DFT results

K3Cu3As2 (space group R-3m, No. 166), (0001) biaxial strain, ε = +3%
functional: DFT (PBE)
hole mass (harmonic mean over directions): 0.844 m_e
energy relative to the unstrained cell: 4.595 meV/atom
mean in-plane stress, positive in tension: 0.960 GPa

GaAl2BAs4 (space group Cm, No. 8), ε = +2.4% along [100], all other strain components zero
functional: DFT (r2SCAN)
hole mass (harmonic mean over directions): 0.212 m_e
energy relative to the unstrained cell: 5.890 meV/atom
uniaxial stress, positive in tension: 3.761 GPa

ordered K3OBr0.5I0.5 (space group P4/mmm, No. 123)
functional: DFT (r2SCAN)
hole mass (harmonic mean over directions): 1.446 m_e

SrPbHf2O6 (space group P4/mmm, No. 123)
functional: DFT (PBEsol)
remark: doubtful
hole mass (harmonic mean over directions): 1.473 m_e

HfTiSnSiO8 (space group I-4m2), at 16 GPa
functional: DFT (PBE)
hole mass (harmonic mean over directions): 1.361 m_e

ordered W0.25Mo0.75O3, ultrathin sheet, biaxial strain ε∥ = +1%
functional: DFT (r2SCAN)
hole mass (harmonic mean over directions): 1.202 m_e
energy relative to the unstrained cell: 0.222 meV/atom
mean in-plane stress, positive in tension: 1.652 N/m

PNbS4 (space group Cm)
functional: r2SCAN+D3(BJ)
hole mass (harmonic mean over directions): 0.688 m_e

ordered In0.5Al0.5P0.75As0.25 (space group R3m, No. 160), -3.6% (0001) biaxial strain, out-of-plane dimension fixed
functional: RPBE
hole mass (harmonic mean over directions): 0.262 m_e

SnSe2, ultrathin sheet
functional: DFT (r2SCAN)
hole mass (harmonic mean over directions): 0.370 m_e

Sr2ZrSnO6 (space group Fm-3m, No. 225)
functional: DFT (PBEsol)
remark: doubtful
hole mass (harmonic mean over directions): 1.206 m_e

B4Sb3P (space group P-43m, No. 215)
functional: DFT (PBEsol)
hole mass (harmonic mean over directions): 0.354 m_e

ε-GaTe
functional: PBE+D3(BJ)
remark: doubtful: the gap is so narrow that the bands may be inverted
hole mass (harmonic mean over directions): 0.123 m_e
measured: GaTe (C2/m): hole mass = 0.6 m_e (single crystal, density-of-states mass from a fit to Hall data)

Pb2ZnF6 (space group I4/mmm, No. 139), pressurized to 5 GPa
functional: r2SCAN+rVV10
hole mass (harmonic mean over directions): 1.155 m_e

ZrSiN2O (space group Cc, No. 9), in the GeSiN2O lattice
functional: DFT (r2SCAN)
hole mass (harmonic mean over directions): 1.154 m_e

H2CdSiO4 (space group Pm)
functional: DFT (PBEsol)
hole mass (harmonic mean over directions): 1.264 m_e

ordered AlIn0.5Ga0.5S3 (space group P-6m2, No. 187)
functional: DFT (PBEsol)
remark: doubtful: the gap is so narrow that the bands may be inverted
hole mass (harmonic mean over directions): 0.109 m_e

C40 CrSi2, uniaxial strain ε = +2.4% along [0001]
functional: revPBE
hole mass (harmonic mean over directions): 1.142 m_e
measured: unstrained CrSi2 (C40, P6222): hole mass = 5 m_e (density-of-states, approximate)

SSi3O8 (space group C2, No. 5)
functional: DFT (PBE)
remark: doubtful
hole mass (harmonic mean over directions): 5.065 m_e

HfZrTi2O8 (space group C222), +1% biaxial strain in the (100) plane
functional: DFT (r2SCAN)
remark: doubtful
hole mass (harmonic mean over directions): 2.853 m_e

BaSr2Zn3O6 (space group C2, No. 5)
functional: DFT (LDA)
hole mass (harmonic mean over directions): 2.202 m_e

ordered Sn0.5Ge0.5S0.5Te0.5 (space group R3m, No. 160)
functional: rev-vdW-DF2
hole mass (harmonic mean over directions): 0.146 m_e

InGa2AlO6 (space group R3)
functional: r2SCAN+D4
remark: doubtful
hole mass (harmonic mean over directions): 1.481 m_e

SrAl2SnO6 (space group R32, No. 155)
functional: revPBE
remark: doubtful
hole mass (harmonic mean over directions): 2.202 m_e

CrAl3O6 (space group R3, No. 146), pressurized to 6 GPa
functional: SCAN
remark: doubtful
hole mass (harmonic mean over directions): 4.870 m_e

In3AlO6 (space group R-3), R3 order with 12% unlike pairs
functional: DFT (LDA)
remark: doubtful
hole mass (harmonic mean over directions): 1.377 m_e

ZrSiO4 (space group P321, No. 150)
functional: revTPSS
hole mass (harmonic mean over directions): 1.511 m_e

PtBrCl (space group Cc, No. 9)
functional: rev-vdW-DF2
remark: doubtful
hole mass (harmonic mean over directions): 1.721 m_e

Sr3MgPtO6 (space group R-3c, No. 167), uniaxial strain ε = -1.6% along [1-100]
functional: DFT (PBE)
remark: doubtful
hole mass (harmonic mean over directions): 1.837 m_e

theta-Al2O3
functional: mBJ
hole mass (harmonic mean over directions): 4.029 m_e

chalcopyrite MgSiN2, uniaxial strain ε = -1% along [001]
functional: DFT (PBE)
hole mass (harmonic mean over directions): 1.436 m_e

AgAlS2 (space group P3m1, No. 156), uniaxial strain ε = +2% along [1-100]
functional: AM05
remark: doubtful
hole mass (harmonic mean over directions): 0.695 m_e

2H-WTe2 (space group P63/mmc)
functional: DFT (PBE)
hole mass (harmonic mean over directions): 0.474 m_e